Calculated properties

compound & symmetry & theory & bulk modulus K [GPa] & measured \\
\hline
Na2InAl & F-43m & SevenNet-l3i5 (machine-learned potential) & 29 & - \\
antifluorite Mg2Ge & Fm-3m & LDA & 57 & bulk modulus 54.6 GPa (Voigt average from measured stiffnesses) \\
HfCo6Ge3Si3 & P-6m2 & PET-OMat-S (machine-learned potential) & 185 & - \\
GeSi$_{7}$ & Pm & PET-OMat-S (machine-learned potential) & 82 & - \\
rock salt TiN & Fm$\bar{3}$m & PBE & 276 & bulk modulus 325 GPa (cubic) \\
Ga4TeSeS2 & P3m1 & PBE+D3(BJ) & 31 & - \\
Ta$_{2}$Nb$_{3}$CN$_{4}$ & Cm & PET-MAD-S 1.6 (machine-learned potential) & 263 & - \\
Pd$_{2}$NCl & P$\bar{4}$m2 & PBEsol & 124 & - \\
Sr$_{2}$ScBiO$_{6}$ & P4/mmm & SevenNet-l3i5+D3(BJ) (machine-learned potential) & 125 & - \\
HfTiB$_{2}$ & Pmc2$_{1}$ & PET-OMat-S (machine-learned potential) & 192 & - \\
InAlSb2 & R3m & PBE & 42 & - \\
hcp Ni & - & PBE & 194 & Ni (Fm-3m): bulk modulus 187.6 GPa (0 K) \\
Nb$_{3}$S$_{4}$ & P6$_{3}$/m & PET-MAD-S 1.6 (machine-learned potential) & 85 & - \\
Cs$_{2}$LiGaCl$_{6}$ & P4/mmm & SevenNet-l3i5 (machine-learned potential) & 15 & - \\
rock salt CdO & - & PBEsol & 148 & bulk modulus 140 GPa \\
Al$_{4}$AsSb$_{3}$ & Amm2 & PET-MAD-S 1.6 (machine-learned potential) & 54 & - \\